Calculated properties

compound	symmetry	system	experiment	functional	remark	result
anatase (TiO2)	-	pressure: 4.5 GPa	TiO2 (I41/amd): thermal conductivity = 13.9 W/(m K) (film, 345 nm, in the basal plane, 295 K, beam-offset time-domain thermoreflectance), thermal conductivity = 4.3 W/(m K) (film, 345 nm, along c, 295 K, time-domain thermoreflectance); TiO2 (anatase, I41/amd): thermal conductivity = 5.7 W/(m K) (300 nm polycrystalline sputtered film, through-thickness, electrical conductivity below 3 S/m, pulsed light heating thermoreflectance)	PET-OMAD-S (machine-learned potential)	-	lowest optical phonon at the zone centre (negative if imaginary) 138.9 cm⁻¹; mean lattice thermal conductivity at 300 K 9.770 W/(m K); lattice thermal conductivity across the c axis at 300 K 11.66 W/(m K); lattice thermal conductivity along the c axis at 300 K 5.992 W/(m K); mean lattice thermal conductivity at 300 K with a single isotope of each element 9.803 W/(m K)
BN	P63/mmc	-	BN (F-43m): volume = 5.91 Å³/atom (diffraction)	LDA	-	volume 5 Å³ per atom
HfRuPtSi2	I-4m2	-	-	PBE	-	volume 16 Å³ per atom
Cu3Au-type ScPt3	-	-	-	optB88-vdW	doubtful	mean Fermi velocity 3.839 10⁵ m/s
GaAlPSb	Pmm2	-3.6% uniaxial strain along [010]	-	PBEsol	-	longest distance from Sb to its first shell of neighbours 2.608 Å; mean transverse strain 0.898 %
marcasite FeS2	-	+3% axial strain in the [001] direction	-	GW (G₀W₀@PBE)	-	computed band gap 0.6 eV
AlB2	P6/mmm	-	bulk modulus = 170 GPa	PBEsol	-	bulk modulus 189 GPa
Ti2NbMoN4	Cmmm	-	-	r2SCAN	-	volume 10 Å³ per atom
InBNSb	R3m	-	-	PET-OMAD-S (machine-learned potential)	without LO-TO splitting	top optical phonon 897 cm⁻¹
CdZnSe2	R3m	-	-	PBEsol	-	bulk modulus 57 GPa
WSiC2	R3m	-	-	PBEsol	-	volume 12 Å³ per atom
D03 LaMg3	-	-	volume = 26.16 Å³/atom (diffraction)	PBEsol	-	volume 26 Å³ per atom
TaAs	I41md	-	highest zone-centre phonon = 260.9 cm⁻¹ (non-centrosymmetric body-centred tetragonal, single crystal, 300 K, polarized Raman scattering)	PBEsol	without LO-TO splitting	top optical phonon 259 cm⁻¹
zinc-blende InP	-	-	electron mobility = 4600 cm²/(V s) (cubic, 300 K), hole mobility = 150 cm²/(V s) (295 K)	PBEsol on HSE06 bands + spin-orbit coupling	-	electron mobility at 300 K (mean over directions) 3726 cm²/(V s); electron mobility at 300 K (along the stress) 3726 cm²/(V s); electron mobility at 300 K (across the stress, on average) 3726 cm²/(V s); hole mobility at 300 K (mean over directions) 168.3 cm²/(V s); hole mobility at 300 K (along the stress) 168.3 cm²/(V s); hole mobility at 300 K (across the stress, on average) 168.3 cm²/(V s)
Mg2Si	Fm-3m	-0.8% biaxial strain in the (001) plane	unstrained Mg2Si (Fm-3m): density = 1.95 g/cm³	PBEsol	-	density 2.043 g/cm³; mean distance to the nearest neighbour 2.725 Å; shortest distance from Si to its first shell of neighbours 2.725 Å; longest distance from Si to its first shell of neighbours 2.725 Å; strain normal to the (001) plane 0.343 %
NbN	I41md	-	NbN (Fm-3m): volume = 10.47 Å³/atom (diffraction)	PBEsol	-	volume 11 Å³ per atom